ordered Hf0.5Ti0.5Mo0.5W0.5O4 (Pmmm, orthorhombic), +1% biaxial strain in the (100) plane by PBE => magnetic moment 0.20 Bohr magnetons per atom
AlBSb2 (Amm2, orthorhombic) by rVV10 => calculated energy gap 0.00 eV
GaN3ScY (C2/c, monoclinic) by r²SCAN => E_form -1.31 eV/atom
AlB2-type chromium diboride (P6/mmm, hexagonal), at 8 GPa by PBE => average volume per atom 7.4 Å³ per atom [experiment: CrB2 (P6/mmm) at ambient pressure: volume 7.82 Å³/atom (diffraction)]
InAlP2 (P3m1), +1% biaxial strain in the (11-20) plane by GFN1-xTB (tight binding) => average volume per atom 24.1 Å³ per atom
AuPb2Sn2 (Ccc2, orthorhombic) by rev-vdW-DF2 => average volume per atom 29.2 Å³ per atom
Cs6OCl4 (R-3c), -0.8% uniaxial strain along [11-20] by PBE0@PBE => calculated smallest direct gap 4.474 eV
Mn2AuZn (P4/mmm), -0.75% uniaxial strain along [001] by CHGNet 0.3.0 (machine-learned potential) => E(ε) − E(0) 0.150 meV/atom, uniaxial stress (tension positive) -0.398 GPa
stannic sulfide, sheet, +3% biaxial strain in its plane by TPSS => calculated energy gap 1.76 eV
Se3SnTe5W3 (Pm, monoclinic) by r2SCAN+D3(BJ) => near-Fermi-level density of states (DOS, window half-width ≈ 0.4 eV) 0.370 states/eV per atom
Co2Fe3MnPt2 (Pmmm, orthorhombic) by RPBE => near-Fermi-level density of states (DOS, window half-width ≈ 0.2 eV) 0.858 states/eV per atom, spin polarization near EF -35.77 %, highest spin magnetic moment among all atomic sites 3.158 Bohr magnetons
Sn3Ge3N8 (Imm2) by PBEsol => lowest ω_opt(Γ) (< 0 if imaginary) 106.2 cm^-1
W3MoO12 (Amm2), -2.4% uniaxial strain along [010] by PBE (remark: doubtful) => electron band mass 0.24 mₑ
ordered W0.25Mo0.75 (P2/m, monoclinic), +2.4% uniaxial strain along [001] by r²SCAN => unit cell dimension a 2.718 Å, lattice constant b 4.440 Å, length of lattice vector c 5.360 Å, crystal density 12.29 g/cm^3, mean NN distance 2.718 Å, shortest W–X distance (X in the first shell) 2.718 Å
ordered HfSn0.5Si0.5O4 (I-4m2, tetragonal), -4.5% biaxial strain in the (110) plane, other dimensions held by LAK (remark: doubtful) => direction-averaged hole mass mh (harmonic mean) 1.504 mₑ
niobium diarsenide (I4/mmm, tetragonal) by PET-MAD-S 1.6 (machine-learned potential) => average volume per atom 16.9 Å³ per atom [experiment: NbAs2 (C2/m): volume 18.01 Å³/atom (295 K, diffraction)]
CoRhAl2 (P4/mmm), on the lattice of CoNiAl2 by PBE => near-Fermi-level density of states (DOS, window half-width ≈ 0.2 eV) 0.318 states/eV per atom, Fermi-surface average of vF 3.825 10⁵ m/s, spin polarization near EF 23.61 %, highest spin magnetic moment among all atomic sites 0.296 Bohr magnetons
MoS6TaW (P3m1, trigonal) by rVV10 => average volume per atom 18.9 Å³ per atom
MgAgAs-type AuLuSn, +0.8% uniaxial strain along [001] by PET-OMAD-S (machine-learned potential) => average volume per atom 23.7 Å³ per atom [experiment: unstrained AuLuSn (F-43m): volume 23.58 Å³/atom (diffraction)]
F4KNaNi (Fmm2, orthorhombic), -0.5% biaxial strain in the (001) plane by PBE => magnetic moment 0.00 Bohr magnetons per atom
AgBiCl4, sheet by PBE => ionization energy 6.21 eV
Ba3SnNb2O9 (P-3m1), +2.25% shear strain between [11-20] and [1-100] by PBE (remark: doubtful) => electron band mass 1.13 mₑ
Ni (Fm-3m) by PBE => near-Fermi-level density of states (DOS, window half-width ≈ 0.2 eV) 1.591 states/eV per atom, Fermi-surface average of vF 2.945 10⁵ m/s, spin polarization near EF -78.73 %, highest spin magnetic moment among all atomic sites 0.666 Bohr magnetons, GH 95.85 GPa, aggregate Young's modulus Y (VRH) 247.6 GPa [experiment: ordered moment 0.62 μB (for Ni, neutron scattering), shear modulus 77 GPa (annealed), Young's modulus 200 GPa (fcc, 298 K)]
CsCl-type ZnZr by PET-OMat-S (machine-learned potential) (remark: without LO-TO splitting) => top zone-centre optical mode 172 cm^-1